* Mo3VS3Se5 (P3m1): r2SCAN+D3(BJ) magnetic moment 0.08 μB/atom
* Zr6Co4AgAu (I4/mmm), uniaxially strained by +0.5% along [001]: DFT (r2SCAN) average strain perpendicular to the loading direction -0.231 %
* SrSn3Ti4O12 (Amm2), under 16 GPa pressure: GW (G0W0 from r2SCAN) computed energy gap 2.26 eV
* ordered AlP0.4As0.2Sb0.4 (I-4m2): DFT-PBEsol bulk modulus K 69 GPa
* Ta5Ni (P63/mmc): DFT-PBEsol 589 nm reflectivity 60.45 %, n(589 nm) 3.453, n(193 nm) 1.614
* bismuth(III) selenide (C2/m), under 3 GPa pressure: GFN1-xTB (tight binding) mean atomic volume 23.3 Å³/atom; vs measured: Bi2Se3 (R-3m) at ambient pressure: volume = 28.38 Å³/atom (diffraction)
* CdTi2Mo (P4/mmm): PET-MAD-S 1.6 (machine-learned potential) formation enthalpy -0.13 eV atom⁻¹
* 36H-silicon carbide, uniaxially strained by +3% along [0001]: DFT (r2SCAN) computed direct band gap 3.338 eV; vs measured: unstrained SiC (3C, F-43m): smallest direct gap = 6.0 eV (298 K)
* Cr2O (Pbcn), constrained to the Cr2N lattice: OFR2 computed energy gap 0.00 eV
* Nb6Mo5Ni (Immm): hybrid DFT (HSE06) mean atomic volume 16.1 Å³/atom
* Cs2CrClBr5 (I4mm), spins antiparallel between neighbouring (001) planes: HSEsol largest atomic spin magnetic moment 2.453 μ_B
* ordered Si0.5Ge0.5S2 (I-4), ε_biax = -2% in the (100) plane: DFT (LDA) mh* (harmonic average over directions) 1.085 m_e
* PtNi7 (P-6m2), +0.5% uniaxial strain along [11-20]: DFT (r2SCAN) DOS within ~0.2 eV of EF 1.499 states/eV per atom, spin polarisation in the vicinity of the Fermi level -79.83 %, largest atomic spin magnetic moment 0.771 μ_B
* Ti4O5 (I4/m), ε_biax = -2% in the (001) plane: DFT-PBEsol (remark: doubtful) DOS within ~0.2 eV of EF 0.387 states/eV per atom
* NdYIn2Al4 (P4/mmm): DFT (r2SCAN) DOS within ~0.2 eV of EF 0.509 states/eV per atom, spin polarisation in the vicinity of the Fermi level 17.92 %, modulus of rigidity (Hill average) 56.58 GPa, VRH Young's modulus 133.1 GPa, elastic stiffness constant C11 141.4 GPa, elastic stiffness constant C12 36.52 GPa
* Hf5Mn4Co (P4/mmm), constrained to the Hf5Ru4Co lattice: DFT (r2SCAN) DOS within ~0.2 eV of EF 1.155 states/eV per atom, spin polarisation in the vicinity of the Fermi level -51.96 %, largest atomic spin magnetic moment 2.964 μ_B
* HfPt3Se5Te3 (P3m1): vdW-DF-cx (remark: doubtful: it includes the strain energy of another functional's geometry) formation enthalpy -0.42 eV atom⁻¹
* Cs2AgAuS2 (P-6m2), ordering with P-6m2 symmetry, 50% of pairs unlike: hybrid DFT (HSE06) (remark: doubtful: it includes the strain energy of another functional's geometry) E_rel (reference: P-6m2 ordering, 0% unlike pairs) -0.885 meV atom⁻¹
* ordered Sr0.5Ca0.5SO4 (R-3), uniaxially strained by -1.6% along [0001]: DFT-PBEsol mh* (harmonic average over directions) 2.918 m_e, energy relative to the unstrained structure 0.641 meV atom⁻¹, uniaxial stress (tension positive) -0.744 GPa
* Y3Mn4Ge4 (Immm): DFT-PBEsol magnetic moment 0.88 μB/atom
* NiAs-type magnesium telluride, uniaxially strained by +2% along [11-20]: DFT (r2SCAN) mean atomic volume 26.5 Å³/atom; vs measured: unstrained MgTe (P63mc): volume = 33.00 Å³/atom (diffraction)
* ordered Mg0.5Cd0.5Se (Amm2), ε_biax = +1% in the (100) plane: DD-r2SCANH computed energy gap 2.88 eV
* MoAg4 (I4/m): vdW-DF2 mean atomic volume 19.7 Å³/atom
* In2Al5As4P3 (R3m): DFT (r2SCAN) mean atomic volume 23.3 Å³/atom